PW91 predicts that the (0001) surface of hexagonal Li3Sb [P63/mmc] (16.7 Å film) has a calculated lowest direct bandgap of 1.595 eV. As measured, Li3Sb (Fm-3m) has a smallest direct gap of 3.1 eV (film, optical).
PBE predicts that a (100)-oriented surface of body-centered tetragonal ZnO (5.6 Å thick film) has a calculated lowest direct bandgap of 1.367 eV. Experimentally, bulk ZnO (P63mc) has a band gap of 3.37 eV (300 K).
HSE06@PBE predicts that a (111)-oriented surface of fluorite-type SrCl₂ [Fm3̄m] (16.0 Å thick film) has a calculated lowest direct bandgap of 6.917 eV. Experiment gives bulk SrCl2 (Fm-3m) a band gap of 7.5 eV (Cl K and L2).
PBE+D3 predicts that the (11-20) surface of MgCdS2 [P3m1] (6.1 Å film) has a calculated lowest direct bandgap of 2.588 eV.